CsHf2Zr4As4Te4 (#10) / r2SCAN / mean atomic volume 28.2 Å³ per atom
BeAl2SiN4 (#82) / r²SCAN+rVV10 / mean atomic volume 9.3 Å³ per atom
Lu3Ga5O12 garnet / r²SCAN+rVV10 / mean atomic volume 11.2 Å³ per atom
OsBeGe (#151) / r2SCAN / mean atomic volume 12.2 Å³ per atom
Sr2Hf2Ta3Fe4Sb5S2 (I-4m2) / r2SCAN / mean atomic volume 20.4 Å³ per atom
ScSbS3 (#161) / r²SCANh / mean atomic volume 24.8 Å³ per atom
LiMgScWN4 (#7) / r2SCAN / mean atomic volume 12.2 Å³ per atom
ZnB4N4 (P-3m1) / r²SCAN+rVV10 / mean atomic volume 9.8 Å³ per atom
Sc5O4 (#87) / r2SCAN / mean atomic volume 12.4 Å³ per atom
K2HfO3 (Pmc21) / r²SCAN0 / mean atomic volume 19.4 Å³ per atom
Zn2Be11S12 (#119) / r2SCAN / mean atomic volume 14.9 Å³ per atom
Y2BiTe (P63/mmc) / r²SCAN+rVV10 / mean atomic volume 30.4 Å³ per atom
Sr3LaO4 (#194) / r2SCAN / mean atomic volume 17.3 Å³ per atom
Cu2CdO4 (#88) / r²SCAN+U / mean atomic volume 10.7 Å³ per atom
CuCoO2 delafossite, treated as non-magnetic / r²SCAN+U / mean atomic volume 9.8 Å³ per atom; vs experiment: CuCoO2 (R-3m): volume = 10.05 Å³/atom (diffraction)
Sr3Ag8TiNb3O13 (#5) / r²SCAN+rVV10 / mean atomic volume 14.4 Å³ per atom